Benchmark for PtHg2 (P4/mmm)

Density: lab: 15.6 g/cm³ (PtHg2 type, tetragonal, calculated from lattice parameters) | calculated: PBEsol 15.02 g/cm³; PBE 14.28 g/cm³; r2SCAN 14.77 g/cm³
Debye temperature: lab: 167 K (tetragonal, from recoil-free fraction, two-phase HgPt + Hg2Pt sample, 199Hg Mössbauer spectroscopy) | calculated: HSEsol 184 K; BEEF-vdW 141 K; HSE06 176 K; PBE0 182 K; SCAN 159 K; PBEsol 170 K; MS2 173 K; r2SCAN 163 K; vdW-DF2 98 K; LDA 174 K; rev-vdW-DF2 158 K; LAK 125 K; PBE 155 K; optB86b-vdW 160 K
Lattice constant a: lab: 4.675 Å (PtHg2 type, tetragonal); 4.68 Å | calculated: r2SCAN 4.787 Å; HSE06 4.759 Å; PBEsol 4.725 Å; r2SCANh 4.742 Å; PBE+D3 4.744 Å; r2SCAN+D4 4.741 Å; revPBE 4.881 Å; MS2 4.716 Å; OFR2 4.734 Å; vdW-DF2 5.046 Å; LDA 4.671 Å; rev-vdW-DF2 4.773 Å; PBE0 4.755 Å; PBE 4.831 Å
Lattice constant c: lab: 2.91 Å; 2.918 Å (PtHg2 type, tetragonal); 2.913 Å (diffraction) | calculated: PBE 2.972 Å; revTPSS 2.93 Å; HSEsol 2.93 Å; PBEsol 2.927 Å; r2SCAN+rVV10 2.946 Å; rVV10 3.023 Å; revPBE 2.988 Å; HSE06 2.956 Å; PBE0 2.96 Å; OFR2 2.933 Å; MS2 2.922 Å; r2SCAN 2.954 Å; LDA 2.907 Å; SCAN 2.925 Å
Volume: lab: 21.33 Å³/atom (diffraction) | calculated: PET-MAD-S 1.6 (machine-learned potential) 22.31 Å³/atom; PET-OMAD-S (machine-learned potential) 21.69 Å³/atom; OFR2 21.91 Å³/atom; vdW-DF2 25.44 Å³/atom; r2SCANh 22.14 Å³/atom; HSE06 22.32 Å³/atom; optB86b-vdW 22.4 Å³/atom; PBE0 22.31 Å³/atom; PBEsol 21.78 Å³/atom; r2SCAN 22.34 Å³/atom; rVV10 23.73 Å³/atom; r2SCAN0 21.93 Å³/atom; PBE 23.12 Å³/atom; vdW-DF-cx 21.98 Å³/atom
Formation energy: lab: -44.4 kJ/mol, or -0.1534 eV/atom (formation enthalpy, quoted); -5.5 kcal/mol, or -0.0795 eV/atom (formation enthalpy) | calculated: HSEsol -0.215 eV/atom; optB86b-vdW -0.036 eV/atom; HSE06, corrected for spin-orbit coupling -0.216 eV/atom; revTPSS -0.081 eV/atom; HSE06 -0.203 eV/atom; r2SCAN+rVV10 -0.096 eV/atom; PBEsol -0.106 eV/atom; r2SCAN -0.109 eV/atom; SCAN -0.067 eV/atom; LAK 0.16 eV/atom; r2SCAN, corrected for spin-orbit coupling -0.122 eV/atom; PBE -0.078 eV/atom; OFR2 -0.106 eV/atom; LDA -0.137 eV/atom